## Li2TlAsS4 (space group I-42m)
HSE results
volume: 22.8 Å³/atom

## Ag8Ge (space group I4/mmm)
GFN1-xTB (tight binding) results
volume: 18.6 Å³/atom

## CoCu2Al4 (space group Cmmm)
MS0 results
volume: 13.4 Å³/atom

## Fe3Mn2Ni (space group C2/m), 9 GPa
MACE-MPA-0 (machine-learned potential) results
volume: 10.4 Å³/atom

## InCl3 (space group Immm), at 2 GPa
MACE-MPA-0+D3(BJ) (machine-learned potential) results
volume: 24.1 Å³/atom

## HfZr3Co4Fe4In4 (space group P-43m)
GGA-PBEsol results
volume: 14.6 Å³/atom

## CoNb6 (space group I4/mmm), uniaxial strain ε = +0.75% along [001]
GFN1-xTB (tight binding) results
volume: 17.3 Å³/atom

## Sn3Br2I4 (space group P-3m1), 4 GPa
r2SCAN+rVV10 results
volume: 33.2 Å³/atom

## Sc2Rh4ZnGe (space group R-3m)
r²SCAN results
volume: 14.7 Å³/atom

## CsCl-type VRu, uniaxial strain ε = +1.2% along [111]
mBEEF results
volume: 13.3 Å³/atom
measured: unstrained VRu (Pm-3m): volume = 13.37 Å³/atom (diffraction)

## C16H4Cl4N4 (space group P-1), biaxially strained by +0.5% in the (010) plane
PET-OMAD-S+D3(BJ) (machine-learned potential) results
remark: doubtful: it relaxed to a cell whose proportions differ from the given one's by over 8%
volume: 12.3 Å³/atom
measured: unstrained C16H4Cl4N4 (P-1): volume = 12.89 Å³/atom (296 K, diffraction)

## Na2Hg2CaBi2 (space group R-3m)
GGA-PBEsol results
volume: 29.3 Å³/atom

## C4H10O (space group P1)
rVV10 results
remark: doubtful
volume: 7.4 Å³/atom
measured: volume = 7.99 Å³/atom (110 K, diffraction)

## Ti4MoIr3 (space group I4/mmm)
MS1 results
volume: 14.9 Å³/atom

## K2GeCl6 (space group I4/m)
revTPSS results
volume: 26.1 Å³/atom

## SnC2O4 (space group C2/c), biaxially strained by -1.5% in the (001) plane
rev-vdW-DF2 results
volume: 13.3 Å³/atom

## CaRhIn (space group Pnma)
MACE-MPA-0 (machine-learned potential) results
volume: 22.4 Å³/atom

## orthorhombic benzene (C6H6), biaxially strained by +0.75% in the (010) plane
r2SCAN+rVV10 results
volume: 9.3 Å³/atom
measured: unstrained C6H6 (Pbca): volume = 10.30 Å³/atom (150 K, diffraction)

## PdTaF6 (space group Fm-3m), 2 GPa
PET-MAD-S 1.6 (machine-learned potential) results
volume: 18.9 Å³/atom

## Fe3Co (space group P2/m)
GGA-PBEsol results
volume: 11.1 Å³/atom

## FePd2Ga (space group P4/mmm)
GGA-PBEsol results
volume: 13.8 Å³/atom

## CaMo2O4 (space group I41/amd)
r²SCAN results
volume: 12.1 Å³/atom

## ScInSe3 (space group R3m)
rev-vdW-DF2 results
volume: 26.5 Å³/atom

## Mn3IrRhSe8 (space group Cm), 4 GPa
GGA-PBEsol results
remark: not the ground state
volume: 17.4 Å³/atom